PBE+D3(BJ) predicts that CuO₂Sn (P4mm, No. 99) has a K0 of 38 GPa. PET-OMat-S (machine-learned potential) gives As₄Cr₄CsK (C2/m, No. 12) a GH of 24.91 GPa and an E_Hill of 63.66 GPa. DFT (PBEsol) gives C₄GeSi₃ (R3m, No. 160) (P = 20 GPa) a volume of 9.9 Å3/atom. PET-OMat-S (machine-learned potential) gives MgCu4Sn (F-43m) (+2% uniaxial strain along [110]) a volume of 14.8 Å3/atom. r2SCAN+D3(BJ) predicts that B₇InP₈ (Pmm2, No. 25) has a D_calc of 2.652 g/cm³, a mean nearest-neighbor separation of 1.878 Å, an a-axis length of 3.262 Å, a length of lattice vector b of 7.194 Å, a lattice parameter c of 11.69 Å and an average In-site bond length (3 nearest neighbors) of 2.287 Å. DFT (PBE) gives lithium thiophosphate (I4̄2m, No. 121) (P = 5 GPa) (remark: doubtful) an electron band mass of 0.59 m_0. PBE0@PBE gives BGaN₂ (Pmm2, No. 25) (P = 4.5 GPa) a theoretical band gap of 4.48 eV. PBE+D3(BJ)+SOC gives a sheet of indium monosulfide an electron band mass of 0.25 m_0. SCAN gives N₆Sc₅Zr (C2/m, No. 12) a volume of 11.5 Å3/atom. SevenNet-0 (machine-learned potential) predicts that Mo₇Ti (Im3̄m, No. 229) has an E_form of -0.13 eV atom⁻¹. PBE+D3 predicts that BiKO₂ (R3̄m, No. 166) (P = 7.5 GPa) has an electron band mass of 0.33 m_0. SevenNet-0 (machine-learned potential) gives CdO₃Ta (Pm3̄m, No. 221) (cell parameters taken from HgTaO₃) (remark: without LO-TO splitting) a highest optical phonon frequency at Γ of 479 cm-1. optB88-vdW predicts that Br₃ClCs₂Pd (Amm2, No. 38) (remark: doubtful) has an electron band mass of 1.00 m_0. DFT (PBEsol) predicts that As₄Mo₃Ta (Pmm2, No. 25) has a theoretical band gap of 0.00 eV. HSE06@PBE gives AuInS₃ (C2/c, No. 15) a theoretical band gap of 1.19 eV. EAM (force field) gives Al₂CuTi₂ (R3m, No. 160) a volume of 16.4 Å3/atom. DFT (PBE) predicts that molybdenum mononitride (P6₃/mmc, No. 194) (ε_biax = -1.6% in the (0001) plane) has a volume of 9.8 Å3/atom. In experiments on unstrained MoN (P63mc), the volume is 10.01 Å³/atom (diffraction). DFT (r2SCAN) gives AlCd₂Pd (Pm, No. 6) a theoretical band gap of 0.00 eV. PET-OMat-S (machine-learned potential) predicts that Co3Ag (Pmmm) (+3% biaxial strain in the (001) plane) has a ΔE vs. the undeformed cell of 16.17 meV atom⁻¹ and a ⟨σ∥⟩ (tension positive) of 6.823 GPa. DFT (PBE) gives GePdPtSi (Pm, No. 6) (uniaxial strain ∥ [001]: -3.6%) a volume of 15.8 Å3/atom. PET-OMat-S (machine-learned potential) gives CHf₄NSn₂ (P3̄m1, No. 164) an E_form of -0.94 eV atom⁻¹. SevenNet-l3i5 (machine-learned potential) gives IrRh2NiAl4 (Pmm2) a lowest ω_opt(Γ) (< 0 if imaginary) of 54.95 cm-1. HSE06@PBE gives defect stannite zinc indium selenide a theoretical direct gap Eg,dir of 1.563 eV. When ZnIn2Se4 (I-42m) is measured, the band gap is 1.82 eV (film, 293 K, optical absorption). DFT (PBE) gives tin(IV) chloride (P2/c, No. 13) (cell parameters taken from ZrCl₄) (remark: doubtful) an orientationally averaged effective hole mass (harmonic average) of 2.243 m_0. DFT (PBEsol) gives 24R-silicon carbide (ε_biax = +0.5% in the (0001) plane) an a-axis length of 3.096 Å, a lattice parameter c of 60.38 Å, a D_calc of 3.187 g/cm³, a mean nearest-neighbor separation of 1.891 Å, a shortest Si nearest-neighbour distance of 1.890 Å and a largest Si–ligand distance in the first coordination shell of 1.895 Å. When unstrained SiC (27R, R3m) is measured, a = 3.073, c = 67.86 Å. When unstrained SiC (hexagonal, P63mc) is measured, the density is 3.2 g/cm³ (300 K). MACE-MPA-0 (machine-learned potential) gives O₆ReSr₂Ti (Fm3̄m, No. 225) (remark: without LO-TO splitting) a highest optical phonon frequency at Γ of 731 cm-1. DFT (PBEsol) predicts that Pd₂Si₂Y (I4/mmm, No. 139) has a D_calc of 7.151 g/cm³, a mean nearest-neighbor separation of 2.525 Å, an a-axis length of 4.094 Å, a lattice parameter c of 9.916 Å and an average Pd-site bond length (4 nearest neighbors) of 2.436 Å. Experiment gives it a = 4.128, c = 9.857 Å (powder, X-ray diffraction). DFT (PBE) gives NaPSr (P6̄2m, No. 189) (ε_biax = -1% in the (0001) plane) a volume of 25.3 Å3/atom. DFT (PBEsol) gives In3AlN4 (P3m1) a volume of 14.2 Å3/atom. DFT (PBEsol) gives AuCuSn₈ (C222, No. 21) an E_form of -0.07 eV atom⁻¹. DFT (PBE) gives FeMnNiPt (Pmmm, No. 47) (uniaxial ε_[100] = +3%, ε⊥ = 0) a magnetization M of 1.81 μB per atom. PBE+D3(BJ) predicts that Cl₃I₃La₂ (Amm2, No. 38) (uniaxial strain ∥ [100]: -1.5%) has a volume of 31.2 Å3/atom.